When LiBGeSe4 (space group I-4) is calculated with PET-OMat-S+D3(BJ) (machine-learned potential), the Hill-averaged shear modulus G_H is 16.37 GPa, the VRH-averaged elastic modulus E is 42.60 GPa, the elastic stiffness c11 is 58.39 GPa, the elastic stiffness c12 is 12.04 GPa, the elastic stiffness c13 is 33.74 GPa and the elastic stiffness c33 is 50.55 GPa.
When ordered RbBr0.5Cl0.5 (space group P4/mmm) is calculated with PBE, the Hill-averaged shear modulus G_H is 6.92 GPa, the VRH-averaged elastic modulus E is 17.60 GPa, the maximum zone-centre vibrational frequency of the computational cell is 95.69 cm^-1, the VRH Poisson's ratio is 0.272, the speed of sound (longitudinal, polycrystalline) is 2.744 km s⁻¹ and the transverse wave speed c_T in a polycrystalline solid is 1.535 km s⁻¹.
When BaClI (space group P4/nmm) is calculated with PET-OMAD-S (machine-learned potential), the Hill-averaged shear modulus G_H is 11.81 GPa, the VRH-averaged elastic modulus E is 30.85 GPa, the elastic stiffness c11 is 39.58 GPa, the elastic stiffness c12 is 18.48 GPa, the elastic stiffness c13 is 18.92 GPa and the elastic stiffness c33 is 48.04 GPa.
When TiNbN (space group P3m1) is calculated with PET-OMat-S (machine-learned potential), the Hill-averaged shear modulus G_H is 83.26 GPa, the VRH-averaged elastic modulus E is 219.9 GPa, the elastic stiffness c11 is 371.1 GPa, the elastic stiffness c12 is 120.2 GPa, the elastic stiffness c13 is 123.5 GPa and the elastic stiffness c33 is 361.1 GPa.
When ordered Ga0.5Al0.5P (space group P3m1) (-1% biaxial strain in the (0001) plane) is calculated with PBEsol, the Hill-averaged shear modulus G_H is 48.11 GPa, the VRH-averaged elastic modulus E is 122.7 GPa, the elastic stiffness c11 is 163.2 GPa, the elastic stiffness c12 is 62.87 GPa and the elastic stiffness c13 is 44.92 GPa.
We ran PET-OMAD-S (machine-learned potential) on perovskite KMgF3 and found that its Hill-averaged shear modulus G_H is 45.97 GPa, its VRH-averaged elastic modulus E is 113.7 GPa, its elastic stiffness c11 is 137.5 GPa, its elastic stiffness c12 is 39.28 GPa, its elastic stiffness c44 is 44.00 GPa and its VRH Poisson's ratio is 0.237. In experiments on it, the shear modulus is 47 GPa (cubic perovskite), the C11 is 138 GPa, the C12 is 44.1 GPa (298 K, ultrasonic pulse superposition), the C44 is 50 GPa (298 K, ultrasonic pulse superposition) and the Poisson's ratio is 0.233 (cubic perovskite, 293 K, Hill average of single-crystal elastic constants, ultrasonic pulse).
When NbAs2 (space group C2/m) is calculated with PET-OMAD-S (machine-learned potential), the Hill-averaged shear modulus G_H is 74.25 GPa, the VRH-averaged elastic modulus E is 185.6 GPa, the VRH Poisson's ratio is 0.250, the speed of sound (longitudinal, polycrystalline) is 5.424 km s⁻¹, the transverse wave speed c_T in a polycrystalline solid is 3.133 km s⁻¹ and the Debye characteristic temperature from elastic data is 396.9 K.
When CoRuAl2 (space group P4/mmm) is calculated with PET-OMAD-S (machine-learned potential), the Hill-averaged shear modulus G_H is 114.8 GPa, the VRH-averaged elastic modulus E is 287.3 GPa, the maximum zone-centre vibrational frequency of the computational cell is 414.9 cm^-1, the alloy formation enthalpy from the Pm-3m parent compounds RuAl and CoAl is -15.21 meV/atom, the VRH Poisson's ratio is 0.251 and the speed of sound (longitudinal, polycrystalline) is 6.906 km s⁻¹.
We ran PET-OMat-S (machine-learned potential) on TiZrVC2 (space group R3m) and found that its Hill-averaged shear modulus G_H is 66.99 GPa, its VRH-averaged elastic modulus E is 177.1 GPa, its elastic stiffness c11 is 344.9 GPa, its elastic stiffness c12 is 88.93 GPa, its elastic stiffness c13 is 84.89 GPa and its elastic stiffness c33 is 287.3 GPa.
When AuCu3-type ScIn3 is calculated with PET-OMAD-S (machine-learned potential), the Hill-averaged shear modulus G_H is 26.52 GPa, the VRH-averaged elastic modulus E is 69.76 GPa, the elastic stiffness c11 is 95.53 GPa, the elastic stiffness c12 is 46.62 GPa, the elastic stiffness c44 is 27.99 GPa and the VRH Poisson's ratio is 0.315.
When In4P3N (space group P-43m) is calculated with PBEsol, the Hill-averaged shear modulus G_H is 32.58 GPa, the VRH-averaged elastic modulus E is 85.72 GPa, the maximum zone-centre vibrational frequency of the computational cell is 428.2 cm^-1, the alloy formation enthalpy from the F-43m parent compounds InP and InN is 96.08 meV/atom, the VRH Poisson's ratio is 0.316 and the calculated Vickers hardness (empirical relation) is 4.919 GPa.
We ran PBEsol on BaHgO2 (space group R-3m) and found that its Hill-averaged shear modulus G_H is 11.85 GPa, its VRH-averaged elastic modulus E is 33.06 GPa, its elastic stiffness c11 is 64.08 GPa, its elastic stiffness c12 is 31.73 GPa and its elastic stiffness c13 is 45.55 GPa.
When zinc-blende ZnSe (space group F-43m) (+1% uniaxial strain along [111]) is calculated with PBEsol, the Hill-averaged shear modulus G_H is 28.70 GPa, the VRH-averaged elastic modulus E is 74.96 GPa, the strain-induced change in total energy is 0.496 meV/atom, the VRH Poisson's ratio is 0.306 and the speed of sound (longitudinal, polycrystalline) is 4.382 km s⁻¹. When unstrained ZnSe (F-43m) is measured, the shear modulus is 29.1 GPa, the Young's modulus is 70 GPa (polycrystal, CVD) and the longitudinal speed of sound is 4.58 km/s. When unstrained ZnSe (sphalerite, F-43m) is measured, the Poisson's ratio is 0.28 (CVD material).
We ran r²SCAN on Cs2SnI6 (space group Fm-3m) and found that its Hill-averaged shear modulus G_H is 5.44 GPa, its VRH-averaged elastic modulus E is 13.85 GPa, its elastic stiffness c11 is 14.75 GPa, its elastic stiffness c12 is 7.87 GPa and its elastic stiffness c44 is 7.39 GPa.
When Hf3GeO8 (space group Immm) is calculated with PBEsol, the Hill-averaged shear modulus G_H is 105.4 GPa, the VRH-averaged elastic modulus E is 273.3 GPa, the maximum zone-centre vibrational frequency of the computational cell is 815.0 cm^-1, the alloy formation enthalpy from the P42/mnm parent compounds GeO2 and HfO2 is 51.41 meV/atom, the VRH Poisson's ratio is 0.296 and the speed of sound (longitudinal, polycrystalline) is 6.446 km s⁻¹.
We ran PBEsol on akimotoite (MgSiO3) (space group R-3) and found that its Hill-averaged shear modulus G_H is 125.8 GPa, its VRH-averaged elastic modulus E is 312.5 GPa, its elastic stiffness c11 is 438.4 GPa, its elastic stiffness c12 is 147.2 GPa and its elastic stiffness c13 is 80.21 GPa. Experimentally, it has a shear modulus of 132 GPa (ilmenite, 298 K, Voigt-Reuss-Hill average), a C11 of 472 GPa (ilmenite, single crystal), a C12 of 168 GPa (ilmenite, single crystal) and a C13 of 70 GPa (ilmenite, single crystal). Experimentally, MgSiO3 (phase not stated) has a Young's modulus of 90 GPa (ceramic).
We ran PBE on alpha-Mg3Bi2 (space group P-3m1) and found that its Hill-averaged shear modulus G_H is 13.67 GPa, its VRH-averaged elastic modulus E is 36.52 GPa, its elastic stiffness c11 is 60.10 GPa, its elastic stiffness c12 is 32.39 GPa, its elastic stiffness c13 is 19.91 GPa and its elastic stiffness c33 is 67.92 GPa. Experiment gives Mg3Bi2 (P-3m1) a shear modulus of 13.4 GPa (resonant ultrasound spectroscopy) and a Young's modulus of 36 GPa (by resonant ultrasound spectroscopy).
When rock-salt BaO (at 6 GPa) is calculated with PET-OMAD-S (machine-learned potential), the Hill-averaged shear modulus G_H is 41.40 GPa, the VRH-averaged elastic modulus E is 108.9 GPa, the elastic stiffness c11 is 188.3 GPa, the elastic stiffness c12 is 53.62 GPa, the elastic stiffness c44 is 29.56 GPa and the VRH Poisson's ratio is 0.316. Measurements on BaO (Fm-3m) at ambient pressure find a C11 of 126.1 GPa (experimental value quoted from Madelung's handbook), a C12 of 48.1 GPa (single crystal, 293 K, ultrasonic) and a C44 of 34 GPa (single crystal, single-crystal ultrasonics). Measurements on BaO (rock salt, Fm-3m) at ambient pressure find a shear modulus of 36.7 GPa (280 K, adiabatic, Hill average of single-crystal constants, ultrasonic pulse) and a Poisson's ratio of 0.287 (296 K, adiabatic, Hill average of single-crystal constants, ultrasonic pulse).
We ran MACE-MPA-0 (machine-learned potential) on Nb2MoCN2 (space group P-6m2) and found that its Hill-averaged shear modulus G_H is 105.8 GPa, its VRH-averaged elastic modulus E is 286.4 GPa, its elastic stiffness c11 is 486.3 GPa, its elastic stiffness c12 is 244.3 GPa, its elastic stiffness c13 is 212.0 GPa and its elastic stiffness c33 is 626.2 GPa.
When zinc-blende GeC (space group F-43m) is calculated with GFN1-xTB (tight binding), the Hill-averaged shear modulus G_H is 108.5 GPa, the VRH-averaged elastic modulus E is 265.1 GPa, the mixing energy relative to Ge and C in the Fd-3m structure is 1050 meV/atom, the VRH Poisson's ratio is 0.222, the speed of sound (longitudinal, polycrystalline) is 7.323 km s⁻¹ and the transverse wave speed c_T in a polycrystalline solid is 4.379 km s⁻¹.
When rock-salt CaSe (space group Fm-3m) is calculated with PBEsol, the Hill-averaged shear modulus G_H is 34.85 GPa, the VRH-averaged elastic modulus E is 85.53 GPa, the elastic stiffness c11 is 118.8 GPa, the elastic stiffness c12 is 18.96 GPa, the elastic stiffness c44 is 27.31 GPa and the VRH Poisson's ratio is 0.227.
We ran GFN1-xTB (tight binding) on InAl2P2As (space group P3m1) and found that its Hill-averaged shear modulus G_H is 28.14 GPa, its VRH-averaged elastic modulus E is 74.12 GPa, its elastic stiffness c11 is 109.4 GPa, its elastic stiffness c12 is 50.62 GPa, its elastic stiffness c13 is 43.06 GPa and its elastic stiffness c33 is 116.1 GPa.
When HfWRuC (space group P-6m2) is calculated with PET-OMAD-S (machine-learned potential), the Hill-averaged shear modulus G_H is 101.2 GPa, the VRH-averaged elastic modulus E is 267.3 GPa, the elastic stiffness c11 is 408.7 GPa, the elastic stiffness c12 is 144.7 GPa, the elastic stiffness c13 is 170.0 GPa and the elastic stiffness c33 is 466.9 GPa.
When Al3PN2 (space group P3m1) is calculated with PET-OMAD-S (machine-learned potential), the Hill-averaged shear modulus G_H is 68.06 GPa, the VRH-averaged elastic modulus E is 174.9 GPa, the elastic stiffness c11 is 223.0 GPa, the elastic stiffness c12 is 86.76 GPa, the elastic stiffness c13 is 73.37 GPa and the elastic stiffness c33 is 315.0 GPa.